Computed values

## Cl3 Cr1 Cs1 in No. 194
r2SCAN meta-GGA results
calculated E_g: 0.00 eV

## ordered Ga0.5Al0.5N in No. 156, external pressure of 2.5 GPa
HSE06@PBE results
calculated E_g: 4.21 eV

## Co1 F4 In1 in No. 215
DFT (PBE) results
calculated E_g: 0.00 eV

## Br1 I2 Pb1 Tl1 in No. 47
GLLB-SC results
calculated E_g: 2.03 eV

## monoclinic InSe in C2/m, +1.5% uniaxial strain along [010]
PBE+D3(BJ) results
calculated E_g: 0.53 eV
experimental value: unstrained InSe (layered): band gap 1.29 eV (indirect)

## Ga1 Lu1 O3 in No. 140
HSE06@PBE results
calculated E_g: 5.32 eV

## Bi1 I6 Sb1, 2D sheet, uniaxial strain ε_xx = -2%, x ∥ shortest lattice vector
HSE06 hybrid DFT results
calculated E_g: 2.92 eV

## cubic perovskite YAlO3 in No. 221
HSE06@PBE results
calculated E_g: 4.71 eV

## HfSSe in P2/m, +3% biaxial strain in the (100) plane, other dimensions held
B3LYP results
calculated E_g: 1.88 eV

## PHF2 in P212121, +1% biaxial strain in the (001) plane
PBE0@PBE results
calculated E_g: 5.02 eV

## Mg3Cd3Zn2O8 in Pmm2, -1.5% biaxial strain in the (001) plane
r2SCAN meta-GGA results
calculated E_g: 1.54 eV

## NaI in I41/amd
GW (G0W0@PBE) results
calculated E_g: 4.55 eV
experimental value: NaI (phase not stated): band gap 5.9 eV (Tl-activated, approximate)

## C2 Na1 O6 Y1 in No. 5, +1.6% axial strain in the [100] direction
HSE06@PBE results
calculated E_g: 6.76 eV

## Cl3 Cs1 Pb1 in No. 160, +1% (0001) biaxial strain
DFT (PBEsol) results
calculated E_g: 1.80 eV

## orthorhombic tridymite (SiO2) in C2221, -1.2% uniaxial strain along [100]
HSE06@PBE results
calculated E_g: 7.37 eV
experimental value: unstrained SiO2 (amorphous, fused silica): band gap 9.0 eV (298 K)

## Br1 K1 O3 in No. 160, [0001]–[11-20] shear strain: +4.5%
DFT-LDA results
calculated E_g: 2.64 eV

## ordered MoS0.25Se0.25Te1.5 in No. 156, (0001) in-plane biaxial strain of +1.6%, no out-of-plane cell relaxation
rev-vdW-DF2 results
calculated E_g: 0.00 eV

## Mg3Zn2O5 in R-3m, at 4 GPa
DFT (PBE) results
calculated E_g: 2.36 eV

## Pb2ZrTiO6 in Pmm2
r2SCAN meta-GGA results
calculated E_g: 2.68 eV

## In1 Te1 in No. 12, -4.5% (001) biaxial strain
HSE06@PBE results
calculated E_g: 0.62 eV
experimental value: unstrained In1 Te1 (tetragonal TlSe-type, I4/mcm): band gap 0.4 eV (77 K, scanning tunnelling spectroscopy)

## As2 Co1 in No. 58
r2SCAN meta-GGA results
calculated E_g: 0.00 eV
experimental value: As2 Co1 (P21/c): band gap 0.35 eV (thermal gap, approximate)

## KGaSe2 in I-42d
HSE06@PBE results
calculated E_g: 2.62 eV

## ordered In0.5GaAl0.5O3 in No. 146
PBE0@PBE results
calculated E_g: 5.05 eV

## α-NaOH, [100]–[010] shear strain: +5.4%
HSE06@PBE results
calculated E_g: 4.59 eV